Calculated properties

[DFT (PBEsol)] orthorhombic lanthanum orthotantalate: volume = 13.5 Å³ per atom [experiment: volume 13.63 Å³/atom (diffraction)]
[MACE-MPA-0 (machine-learned potential)] Ba2Pd2Ag in C2/c: volume = 27.8 Å³ per atom
[PET-MAD-S 1.6 (machine-learned potential)] WRuIr2O8 in #35: volume = 10.8 Å³ per atom
[DFT (PBEsol)] Ta3Sb2 in #166: volume = 20.7 Å³ per atom
[DFT (PBEsol)] Ta3Mo5 in #44, external pressure of 2 GPa: volume = 16.0 Å³ per atom
[DFT (PBEsol)] CuNbO3 in #12: volume = 13.8 Å³ per atom [experiment: volume 13.54 Å³/atom (diffraction)]
[HSE06 hybrid DFT] Nb3Mo13 in #38, biaxial ε_∥ = -0.8%, (001) plane: volume = 15.7 Å³ per atom
[EAM (force field)] FeCo3Pd3 in #44: volume = 12.9 Å³ per atom
[PET-MAD-S 1.6 (machine-learned potential)] Ti2Nb3Ru5 in #123, external pressure of 2.5 GPa: volume = 15.2 Å³ per atom
[LAK] Ru2NiAl4 in R-3m: volume = 14.3 Å³ per atom
[MACE-MPA-0 (machine-learned potential)] Mn3Fe2Ni2 in #44: volume = 11.4 Å³ per atom
[r2SCAN meta-GGA] yttrium hexaboride in #221: volume = 9.8 Å³ per atom